PBEsol predicts that rhombohedral ordered Ga0.5Sc0.5N (space group R3m) has a bulk elastic modulus of 159 GPa.
PBEsol gives cubic AlSb (space group F-43m) a bulk elastic modulus of 54 GPa. In experiments on AlSb (F-43m), the bulk modulus is 56 GPa.
PET-OMAD-S (machine-learned potential) gives cubic AuGa2 (space group Fm-3m) a bulk elastic modulus of 84 GPa.
PET-OMAD-S (machine-learned potential) predicts that rock-salt NbC (at a pressure of 7.5 GPa) has a bulk elastic modulus of 305 GPa. Experiment gives NbC (Fm-3m) at ambient pressure a bulk modulus of 296 GPa.
PBEsol gives α-LiAlO2 (space group R-3m) a bulk elastic modulus of 148 GPa.
MACE-MPA-0 (machine-learned potential) gives hexagonal LiAgGe (space group P63/mmc) a bulk elastic modulus of 59 GPa.
PBEsol gives ZnHgSe2 (space group P3m1) a bulk elastic modulus of 56 GPa.
PBEsol gives cubic Laves phase CaNi2 a bulk elastic modulus of 104 GPa.
PET-MAD-S 1.6 (machine-learned potential) predicts that rhombohedral K4CdSb2 (space group R-3m) has a bulk elastic modulus of 13 GPa.
r2SCAN gives Nb2MoRu (space group P4/mmm) a bulk elastic modulus of 238 GPa.
PBEsol gives MgO (space group Fm-3m) (at 3 GPa) a bulk elastic modulus of 170 GPa. As measured, MgO (Fm-3m) at ambient pressure has a bulk modulus of 164 GPa.
PBEsol predicts that beta-Mg2Si (biaxially strained by -2.4% in the (001) plane) has a bulk elastic modulus of 65 GPa. In experiments on unstrained Mg2Si (Fm-3m), the bulk modulus is 55 GPa (Voigt average from measured stiffnesses).